First-principles data

GGA-PBEsol gives the Cr-Cu compound CrCu$_2$ [Pnma] (remark: not the ground state; doubtful) a density of states within about 0.4 eV of the Fermi level of 0.920 states/eV per atom.
r²SCAN gives 9R-ZnS [R3m] a mean electron effective mass of 0.20 m_e. In experiments on ZnS (phase not stated), the electron mass is 0.28 m_e (at Γ).
MACE-MPA-0 (machine-learned potential) predicts that the Fe-Pt-Pd-Ni compound Fe$_5$PtPdNi [Imma] has a transverse speed of sound in a polycrystal of 2.397 km/s and an elastic Debye temperature of 341.3 K.
MACE-MPA-0 (machine-learned potential) gives CoPtIr$_2$Si$_4$ (cobalt platinum iridium silicide) [Pm] a volume of 14.1 Å³/atom.
PBEsol+DMFT predicts that Fe4Pt3Ni [C2/m] has a largest lasting moment of a d shell in the paramagnet of 2.476 μB and a largest instantaneous moment of a d shell of 2.745 μB.
PET-OMat-S (machine-learned potential) predicts that the Sc-Ir-Co compound Sc$_6$IrCo [I4/mmm] has a shear modulus (Hill average) of 34.30 GPa, a Young's modulus (Hill average) of 88.34 GPa, an elastic constant C11 of 116.8 GPa, an elastic constant C12 of 59.23 GPa, an elastic constant C13 of 52.73 GPa and an elastic constant C33 of 78.36 GPa.
GGA-PBEsol gives TaTiSi$_3$C$_5$ [Cm] ([001] axis strained uniaxially by -1%) a density of states within about 0.2 eV of the Fermi level of 0.192 states/eV per atom, an energy relative to the unstrained cell of 1.292 meV/atom and a uniaxial stress, positive in tension of -3.325 GPa.
AM05 gives Y3Ni2Hg3 [P-62m] a calculated band gap of 0.00 eV.
GGA-PBEsol gives perovskite-type Mn$_4$C [Pm$\bar{3}$m] (+3.6% strain along [001], no Poisson relaxation) (remark: doubtful) a uniaxial stress, positive in tension of 16.18 GPa.
GGA-PBEsol predicts that YZnAsO [P4/nmm] has a bulk modulus of 83 GPa.
HSE06+BSE gives AlSCl [R3m] (+1.6% strain along [11$\bar{2}$0], no Poisson relaxation) a median energy of the optical transitions of 7.688 eV.
PET-MAD-S 1.6+D3(BJ) (machine-learned potential) predicts that Bi6Se4S2Te3 [P-1] has a volume of 30.1 Å³/atom.
MACE-MPA-0 (machine-learned potential) predicts that Ag$_4$Zn$_2$SiGeSe$_4$Te$_4$ [C2] has a lowest optical phonon at the zone centre (negative if imaginary) of 14.10 cm⁻¹.
r²SCAN predicts that RbCrS$_2$O$_8$ [P$\bar{3}$] (remark: doubtful) has a hole mass (harmonic mean over directions) of 7.823 m_e.
LDA gives the Fe-Pt-Ni-Pd compound FePt$_4$Ni$_2$Pd [Pm] a net magnetic moment of 0.74 μB/atom.
r2SCAN+SOC gives the Ba-Zn-Hg-In compound Ba$_6$Zn$_2$HgIn$_3$ [Immm] (shear strain of +6.75% between the [010] and [100] directions) a density of states within about 0.4 eV of the Fermi level of 0.746 states/eV per atom.
PET-MAD-S 1.6 (machine-learned potential) predicts that ZrNb$_2$C$_2$ (zirconium niobium carbide) [Immm] has a lowest optical phonon at the zone centre (negative if imaginary) of 168.3 cm⁻¹.
LDA gives Cu$_2$CdPbSeS$_3$ [P1] (remark: doubtful: it includes the strain energy of another functional's geometry) a formation energy of -0.36 eV/atom.
HSE06 predicts that PbHfSe$_3$ (lead hafnium selenide) [Amm2] has a calculated smallest direct gap of 1.740 eV.
vdW-DF-C09 predicts that CuMg$_3$O$_4$ (copper magnesium oxide) [R$\bar{3}$m] has a calculated band gap of 0.00 eV.
SevenNet-0+D3(BJ) (machine-learned potential) predicts that BaPbCl (barium lead chloride) [R$\bar{3}$m] has a bulk modulus of 31 GPa.
r2SCAN+D3(BJ) gives antimony trisulfide [P2$_1$/m] a volume of 25.0 Å³/atom. In experiments on Sb2S3 (Pnma), the volume is 24.30 Å³/atom (diffraction).
r²SCAN predicts that Na$_2$PbSiSe$_4$ [I$\bar{4}$2m] has a hole mass (harmonic mean over directions) of 0.777 m_e.
revTPSS predicts that Rb3RhO4 [I4/mmm] has a net magnetic moment of 0.25 μB/atom.